First-principles data

compound; symmetry; system; method; remark; result; lab value
cubic potassium gold chloride (K4AuCl3); Pm-3m, cubic; Se_Cl, sublattice concentration 1/12; hybrid DFT (HSE06); -; "calculated largest energy gap near the Fermi level 2.767 eV; calculated gap between the highest occupied and lowest unoccupied levels 1.401 eV; cell spin magnetic moment 1 Bohr magnetons; maximum spin magnetic moment on a single atom 0.506 Bohr magnetons"; -
CuMoO4-III; P-1; -; HISS; not the ground state; "calculated largest energy gap near the Fermi level 3.383 eV; calculated gap between the highest occupied and lowest unoccupied levels 3.383 eV; maximum spin magnetic moment on a single atom 0.802 Bohr magnetons"; -
FrLiMgTe2; I-4m2; neutral Li vacancy, 25-atom cell; DFT (r2SCAN); -; "calculated largest energy gap near the Fermi level 2.793 eV; calculated gap between the highest occupied and lowest unoccupied levels 0.000 eV"; -
cubic TiSiO4; F-43m, cubic; -; PBEsol+U; -; "calculated largest energy gap near the Fermi level 4.326 eV; calculated gap between the highest occupied and lowest unoccupied levels 4.326 eV"; -
HfFeZn4; F-43m; Ti substituting for Hf, 1 in 4; hybrid DFT (HSE06); doubtful: a missing or small moment may come from starting with too little spin, or none; "calculated largest energy gap near the Fermi level 0.373 eV; calculated gap between the highest occupied and lowest unoccupied levels 0.373 eV"; -
Sr3Sn2O7; Cmcm; Ba substituting for Sr (5-fold site), 1 in 12; HISS; -; "calculated largest energy gap near the Fermi level 5.005 eV; calculated gap between the highest occupied and lowest unoccupied levels 5.005 eV"; -
rock-salt GaN; Fm-3m, cubic; Ir_Ga, sublattice concentration 1/27; DD-r²SCANH; -; "calculated largest energy gap near the Fermi level 1.787 eV; calculated gap between the highest occupied and lowest unoccupied levels 1.787 eV"; undoped GaN (wurtzite, P63mc): band gap 3.51 eV (2 K)
tetragonal gold gallium selenide (AuGaSe2); P42/m, tetragonal; Au_Se×, simulation box of 32 atoms; DFT (r2SCAN); -; "calculated largest energy gap near the Fermi level 1.494 eV; calculated gap between the highest occupied and lowest unoccupied levels 0.157 eV"; -